Computed values

| crystal | symmetry | case | theory | remark | result | expt. |
|---|---|---|---|---|---|---|
| La1 O8 V2 Y1 | No. 82 | - | LDA | - | mean atomic volume 12.1 A^3/atom | - |
| brownmillerite Sr2In2O5 | - | under uniaxial strain of +1% in the [001] direction | PBEsol | without LO-TO splitting | highest-frequency Γ mode without LO–TO splitting 655 cm⁻¹ | - |
| Pb3 Se1 Te2 | No. 71 | - | TPSS | doubtful: it includes the strain energy of another functional's geometry | heat of formation -0.45 eV atom⁻¹ | - |
| Au1 Ni2 Pb1 | No. 123 | - | HSE12s | - | mean atomic volume 15.1 A^3/atom | - |
| Cd1 Hg1 Te4 Zn2 | No. 160 | - | Stillinger-Weber (force field) | - | mean atomic volume 31.0 A^3/atom | - |
| zirconium monosulfide (ZrS) | No. 189 | - | SevenNet-0 (machine-learned potential) | - | mean atomic volume 20.2 A^3/atom | ZrS (P4/nmm): volume = 19.88 Å³/atom (diffraction) |
| Al1 H5 Tl2 | No. 123 | - | HSE12 | without LO-TO splitting | highest-frequency Γ mode without LO–TO splitting 1498 cm⁻¹ | - |
| Au2 Sb1 | No. 225 | - | r2SCAN | - | density of states within about 0.2 eV of the Fermi energy 0.339 states/eV per atom; average v_F 8.998 10⁵ m/s | - |
| Al1 As1 In3 P3 | No. 25 | - | PBEsol+D3 | - | mean atomic volume 24.2 A^3/atom | - |
| Al1 Cd1 Ir2 | No. 123 | - | r2SCAN | - | calculated density 14.53 g cm⁻³; average nearest-neighbour interatomic distance 2.635 Å; lattice parameter a 3.018 Å; cell parameter along the c axis 6.572 Å; average Cd-site bond length (8 nearest neighbors) 2.825 Å | - |
| Al2 C1 Y6 | No. 225 | - | HSEsol | - | calculated band-gap energy 0.00 eV | - |
| Sc5TiIn2N2 | I4/mmm | - | PBEsol | - | density of states within about 0.4 eV of the Fermi energy 0.523 states/eV per atom; mixing energy relative to Ti3InN and Sc3InN in the Pm-3m structure 17.82 meV atom⁻¹ | - |